Calculated properties

FeCo4Ni7 (space group P4/mmm) was studied in DFT (r2SCAN), where its calculated E_g equals 0.00 eV.

Bi16Sc15TaO48 (space group R3) was studied in DFT (r2SCAN), where its calculated E_g equals 1.17 eV.

monoclinic Al8AuLi7Rb16H48 (space group C2/m, No. 12) was studied in r2SCANh, where its calculated E_g equals 2.17 eV.

orthorhombic cadmium stannate (Cd2SnO4) (space group Pbam, No. 55) was studied in DD-RSH-CAM with spin-orbit coupling, where its calculated E_g equals 2.96 eV.

orthorhombic Bi2CaO5 (space group Pbca, No. 61) was studied in hybrid DFT (HSE06), where its calculated E_g equals 1.68 eV.

Measurements on BeSe (F-43m) find a band gap of 4.3 eV (adamantine, 300 K). Within DD-RSH-CAM with spin-orbit coupling, B3 beryllium selenide is found to have a calculated E_g of 3.80 eV.

monoclinic V4AgO10 (space group Cm, No. 8) was studied in DFT (r2SCAN), where its calculated E_g equals 0.00 eV.

Within G0W0 with spin-orbit coupling, monoclinic AlCdSbS (space group Cc, No. 9) is found to have a calculated E_g of 1.80 eV.

Within hybrid DFT (HSE06), cubic CrPb15Te16 (space group Im-3m, No. 229) is found to have a calculated E_g of 0.00 eV.

Mg5Ag3 (space group Im-3m) was studied in DFT (r2SCAN), where its calculated E_g equals 0.00 eV.

Experiment gives Bi2BaO6 (P-31m) an optical gap of 2.6 eV (diffuse reflectance). Within DFT (r2SCAN), trigonal Bi2BaO6 (space group P-31m, No. 162) is found to have a calculated E_g of 1.92 eV.

Within DFT (r2SCAN), tetragonal Au3AcGe (space group I4mm, No. 107) is found to have a calculated E_g of 0.00 eV.

Experiment gives BaSiN2 (Cmce) a band gap of 4.1 eV (powder, diffuse reflectance). orthorhombic BaSiN2 (space group Cmce, No. 64) was studied in G0W0 with spin-orbit coupling, where its calculated E_g equals 4.61 eV.

cubic Zr3HfO (space group Pm-3m, No. 221) was studied in r2SCAN+rVV10, where its calculated E_g equals 0.00 eV.

monoclinic WLa2SrO7 (space group P21/c, No. 14) was studied in hybrid DFT (HSE06), where its calculated E_g equals 4.64 eV.

ZnTaO3 (space group P-1) was studied in DFT (r2SCAN), where its calculated E_g equals 2.10 eV.

orthorhombic Sr2Ga2F10·H2O (space group Cmce, No. 64) was studied in DFT (r2SCAN), where its calculated E_g equals 6.74 eV.

Within HSEsol, CuBe2GaTe4 (space group I-42m) is found to have a calculated E_g of 1.55 eV.

SrGe2O5 (space group Cmce) was studied in DD-r2SCANH with spin-orbit coupling, where its calculated E_g equals 5.57 eV.

Within r2SCAN+rVV10, rhombohedral SnPbSe2 (space group R-3m, No. 166) (remark: without spin-orbit coupling) is found to have a calculated E_g of 0.00 eV.

Within hybrid DFT (HSE06), orthorhombic Zn2SrO3 (space group Cmc21, No. 36) is found to have a calculated E_g of 3.33 eV.

Within r2SCANh, triclinic Ga8Zn12Cd3Ag8CaS32 (space group P1, No. 1) is found to have a calculated E_g of 2.73 eV.

tetragonal TaRhO4 (space group I41md, No. 109) was studied in hybrid DFT (HSE06), where its calculated E_g equals 2.74 eV.

triclinic In2CuSe3Br (space group P1, No. 1) was studied in hybrid DFT (HSE06), where its calculated E_g equals 1.57 eV.